Simulation summary

FeCu₂SiS₄ (I-42m, no. 121) was studied in DFT (PBEsol) (remark: not the ground state), where its elastic constant C44 equals 44.01 GPa, its largest atomic spin magnetic moment equals 3.021 μB, its VRH Poisson's ratio equals 0.341, its aggregate compressional wave velocity VP equals 5.792 km s⁻¹, its polycrystalline shear wave velocity equals 2.843 km s⁻¹ and its θD^el equals 368.0 K. Measurements on FeCu2SiS4 (Pmn21) find an ordered moment of 2.9 μB (for Fe, give or take 0.1, at 2 K, by neutron diffraction, on a powder). Within vdW-DF-cx, ScCsO₂ (P4/nmm, no. 129) is found to have a lowest optical phonon frequency at Γ (imaginary shown as negative) of 64.13 cm-1. Within r2SCAN meta-GGA, Sn₂TaZrS₈ (C2/m, no. 12) is found to have a density of 4.470 g/cc, a mean nearest-neighbour distance of 2.519 Å, a unit-cell parameter a of 12.74 Å, a b lattice parameter of 7.412 Å, a cell length c of 7.226 Å and an angle β between the conventional lattice vectors a and c of 123.5 degrees. NiCoMn₂Y₂Ge₄ (C222, no. 21) was studied in r2SCAN+rVV10, where its density of states within about 0.2 eV of the Fermi energy equals 0.408 states/eV per atom, its spin polarization near the Fermi level equals 8.01 % and its largest atomic spin magnetic moment equals 3.553 μB. Within DFT (PBEsol), Sr2BaAl (P4mm) is found to have a density of states within about 0.2 eV of the Fermi energy of 0.933 states/eV per atom and a Fermi-surface average of vF of 2.682 10⁵ m/s. Ag2InGaTe4 (I-4) was studied in AM05, where its computed E_gap equals 0.31 eV. In the lab, AgGa0.5In0.5Te2 (alloy, I-42d) shows a band gap of 1.14 eV (film, optical absorption). In3Al2P2As3 (R3m) (-0.5% biaxial strain in the (0001) plane) was studied in r2SCAN meta-GGA, where its lowest optical phonon frequency at Γ (imaginary shown as negative) equals 36.92 cm-1. Within rev-vdW-DF2, Ir₇Nb (Fm-3m, no. 225) (in the unit cell of ZrIr₇) is found to have a density of states within about 0.2 eV of the Fermi energy of 0.817 states/eV per atom. Within SG4, Sn₃Si₅GeC₃ (Cm, no. 8) is found to have a mixing energy relative to SnGe₂C and SnSi₂C in the R3m structure of 17.97 meV atom⁻¹. Within DFT (PBEsol), Al₃NiNb₂ (R-3m, no. 166) is found to have a density of states within about 0.4 eV of the Fermi energy of 0.616 states/eV per atom and a maximum zone-centre vibrational frequency of the computational cell of 537.9 cm-1. Within r2SCAN meta-GGA, MnRh2Al3 (P4/mmm) (+3% biaxial strain in the (110) plane, other dimensions held) is found to have a mean nearest-neighbour distance of 2.602 Å, a min. Mn–1NN distance of 2.696 Å and a maximum first-shell bond length around manganese of 2.743 Å. geikielite (magnesium titanate) (R-3, no. 148) (uniaxial strain ε = -4.5% along [0001]) was studied in DFT (PBEsol), where its computed E_gap equals 3.48 eV. When unstrained MgTiO3 (R-3) is measured, the band gap is 3.7 eV (298 K). CdZn₃Be₄Se₈ (P1, no. 1) was studied in HSE06 hybrid DFT, where its computed E_gap equals 3.39 eV. RuNaO₃ (P2₁/m, no. 11) was studied in DFT (PBEsol), where its formation energy from the elements equals -1.22 eV atom⁻¹. Within HISS, Sn₂AlGeC₃N (Pm, no. 6) is found to have a maximum zone-centre vibrational frequency of the computational cell of 776.7 cm-1 and a mixing energy relative to AlSn₃C₃N and AlGe₃C₃N in the Pm structure of 5.202 meV atom⁻¹. Sc₄As₃S (Cmmm, no. 65) was studied in DFT-LDA (remark: doubtful: it includes the strain energy of another functional's geometry), where its formation energy from the elements equals -1.64 eV atom⁻¹. Within r2SCAN meta-GGA, YSc₅N₆ (Pmmm, no. 47) is found to have a density of 4.578 g/cc, a mean nearest-neighbour distance of 2.260 Å, a unit-cell parameter a of 3.232 Å, a b lattice parameter of 4.591 Å, a cell length c of 9.721 Å and an average nearest-neighbor distance at the 6-coordinate Y site of 2.344 Å. BaGeAs₂O₈ (C2/m, no. 12) (+0.5% isotropic strain within the (001) plane) was studied in HSE06 hybrid DFT, where its computed Eg (direct) equals 5.205 eV, its energy relative to the unstrained structure equals 0.420 meV atom⁻¹ and its mean in-plane stress σ∥ (positive = tensile) equals 0.949 GPa. Within r2SCAN meta-GGA, SnAl₂Te (I-42d, no. 122) (remark: without LO-TO splitting) is found to have a highest Γ-point phonon frequency of 341 cm-1. Within HSE06 hybrid DFT, AlInMgO₄ (R3m, no. 160) (uniaxial strain ε = +3% along [0001]) is found to have a computed E_gap of 4.18 eV. CsRbOsO2F4 (Cm) (-3% biaxial strain in the (001) plane) was studied in DFT (PBEsol), where its energy relative to the unstrained structure equals 5.182 meV atom⁻¹ and its mean in-plane stress σ∥ (positive = tensile) equals -1.588 GPa. Pt₂ZrS₂Se₄ (P3m1, no. 156) was studied in HSE06+D3(BJ), where its density of states within about 0.2 eV of the Fermi energy equals 0.102 states/eV per atom. InAsS (P2₁/m, no. 11) was studied in AM05, where its formation energy from the elements equals -0.34 eV atom⁻¹. Within PET-MAD-S 1.6 (machine-learned potential), Ga₃InAs₃N (Pm, no. 6) (uniaxial strain ε = +2.4% along [001]) (remark: without LO-TO splitting) is found to have a highest Γ-point phonon frequency of 533 cm-1.